{"formula": "monoclinic Ti2GeO6", "sg": "C2", "xc": "PBEsol", "remark": "doubtful", "electron effective mass [m_e]": 1.89}
{"formula": "HfZrTi2N4", "sg": "I4/mmm", "xc": "PBEsol", "lattice constant a [Å]": 4.395, "lattice constant c [Å]": 8.762, "density [g/cm³]": 8.270, "mean distance to the nearest neighbour [Å]": 2.183, "shortest distance between two atoms [Å]": 2.167}
{"formula": "rhombohedral Au3Rb2KSb2", "sg": "R-3m", "xc": "GW (G0W0@PBE)", "calculated band gap [eV]": 1.50}
{"formula": "rhombohedral GaSc4N5", "sg": "R-3m", "case": "In_Ga, 1 of 4 replaced", "xc": "PBEsol", "substitution energy [eV]": 0.94}
{"formula": "trigonal Hf2SeTe3", "sg": "P3m1", "xc": "r²SCAN+rVV10", "lattice constant a [Å]": 3.836, "lattice constant c [Å]": 13.93}
{"formula": "rhombohedral BN", "case": "isolated sheet, 1 monolayer", "xc": "rev-vdW-DF2", "cleavage energy [J/m2]": 0.35}
{"formula": "hexagonal WN", "sg": "P-6m2", "experiment": "volume 10.23 Å³/atom (diffraction)", "xc": "SevenNet-0 (machine-learned potential)", "volume [Å³/atom]": 10.4}
{"formula": "ZrSi2-type HfSi2(001) slab", "case": "thickness t = 3.7 Å", "xc": "PBE", "mean distance to the nearest neighbour [Å]": 2.500, "distance between the film's outermost nuclei [Å]": 2.160, "shortest distance between two atoms [Å]": 2.370}
{"formula": "monoclinic Y4O3S3", "sg": "Pm", "xc": "PBEsol", "electron effective mass [m_e]": 0.96}
{"formula": "aphthitalite (NaK3S2O8)", "case": "Cs_K (20-fold site), 1 of 9 replaced", "xc": "PBEsol", "substitution energy [eV]": 0.39}
{"formula": "orthorhombic CdMg4O5(010) slab", "sg": "Immm", "case": "thickness t = 8.8 Å", "xc": "PBE", "ionization potential [eV]": 4.99}
{"formula": "cubic BaB6", "sg": "Pm-3m", "case": "Sr_Ba, 1 of 4 replaced", "xc": "PBE+D3(BJ)", "calculated gap between filled and empty levels [eV]": 0.000}
{"formula": "trigonal TiK2F6", "sg": "P-3m1", "experiment": "a = 5.71, c = 4.65 Å (trigonal), density 3.012 g/cm³ (relative density)", "xc": "PBE", "lattice constant a [Å]": 5.816, "lattice constant c [Å]": 4.770, "density [g/cm³]": 2.853, "mean distance to the nearest neighbour [Å]": 2.113, "mean distance from K to its 12 nearest neighbours [Å]": 2.959}
{"formula": "tetragonal InMg(110) slab", "sg": "P4/mmm", "case": "thickness t = 9.3 Å", "xc": "LDA", "density of states within about 0.2 eV of the Fermi level [states/eV per atom]": 0.437}
{"formula": "double perovskite TiLa2MgO6(010) slab", "case": "thickness t = 5.7 Å", "xc": "SevenNet-0 (machine-learned potential)", "surface energy [J/m2]": 0.91}
{"formula": "monoclinic BiSnSbTe4", "sg": "C2/m", "case": "isolated sheet, 1 monolayer", "xc": "rVV10", "calculated smallest direct gap [eV]": 0.832}